First-principles data

Calculations on AlTi4Ge6Si (I-4m2) with r2SCAN meta-GGA yield a density of 6.02 g/cm³, an energy above competing phases of 19 meV/atom, a cohesive energy of 4.65 eV/atom and a states at Fermi level of 0.22 per eV per atom.

With r²SCAN+rVV10, we obtain for the (2 1 0) cubic stannous telluride surface a surface energy of 0.39 J/m².

With r2SCAN meta-GGA, we obtain for the (30-32) CrScTeO6 surface (P321) a surface energy of 1.45 J/m².

With r2SCAN meta-GGA, we obtain for the (110) surface of Th2RuSi3 (Imm2) a work function of 3.59 eV.

Calculations on CaPtGe (P213) with r2SCAN meta-GGA yield a formation energy of -0.95 eV per atom.

With r2SCAN meta-GGA, we obtain for Ir2Ge3 (R-3c) a formation energy of -0.24 eV per atom.

With OFR2, we obtain for AlFe4Ge (P3m1) a formation energy of -0.13 eV per atom.

Calculations on AlZnAg6 (P-6m2) with r2SCAN meta-GGA yield a volume of 16.5 Å³ per atom.

With r2SCAN meta-GGA, we obtain for the (112) surface of Mg3Ni (P42/mnm) (no spin) a surface energy of 1.05 J/m².

Experiment gives GdVO4 (I41/amd) a volume of 13.63 Å³/atom (diffraction). With r2SCAN meta-GGA, we obtain for GdVO4 (gadolinium orthovanadate) (I4_1/amd) a volume of 13.8 Å³ per atom.

With r2SCAN meta-GGA, we obtain for Pd4Ti5P4 (I4/m) a bulk modulus of 176 GPa.

Calculations on the (01-11) Al2NbTi3C2 surface (P3m1) with r2SCAN meta-GGA yield a surface energy of 2.30 J/m².

Calculations on the (3 1 1) AlCoDy4 surface (F-43m) with r2SCAN meta-GGA yield a surface energy of 1.25 J/m².

Calculations on AgAlSnSe4 (I-4) with r²SCAN+rVV10 yield a shear modulus of 16 GPa and a Young's modulus of 41 GPa.

With r2SCAN meta-GGA, we obtain for Ba5OS4 (I4) a bulk modulus of 43 GPa.

With r²SCAN+U+rVV10, we obtain for CoHPO3·H2O (Pca2_1) a density of 2.96 g/cm³ and an energy above competing phases of 11 meV/atom.

Calculations on TaPd (P4/nmm) with r2SCAN meta-GGA yield a volume of 16.4 Å³ per atom.

With HSE06 hybrid DFT, we obtain for HfZn2O4 (P4_322) a bulk modulus in HSE06 of 159 GPa, a shear modulus in HSE06 of 63 GPa and a Young's modulus in HSE06 of 166 GPa.

Calculations on MoMg3N4 (I-42m) with r2SCAN meta-GGA yield a formation energy of -0.96 eV per atom.

Calculations on SrHg5 (C2/m) with the RPA on formation and cohesion (on r²SCAN's orbitals) yield a cohesive energy by the RPA of 0.94 eV per atom and a formation energy by the RPA of -0.357 eV per atom.

With r2SCAN meta-GGA, we obtain for CsAsF6 (caesium hexafluoroarsenate) (R-3) a shear modulus of 6 GPa and a Young's modulus of 17 GPa.

With HSE06 hybrid DFT, we obtain for orthorhombic calcium zirconium trioxide a calculated least direct gap of 5.64 eV and a calculated band gap with spin-orbit coupling of 5.63 eV.

With DFT-LDA, we obtain for ZrHf2C2 (R-3m) (compare: mixture) a volume in LDA of 14.47 Å³ per atom and a formation energy in LDA of -0.815 eV per atom.

With HSE06 hybrid DFT, we obtain for NbCsB2O6 (Pmn2_1) a calculated least direct gap of 5.33 eV, a density of 3.83 g/cm³ and an energy above competing phases of -15 meV/atom.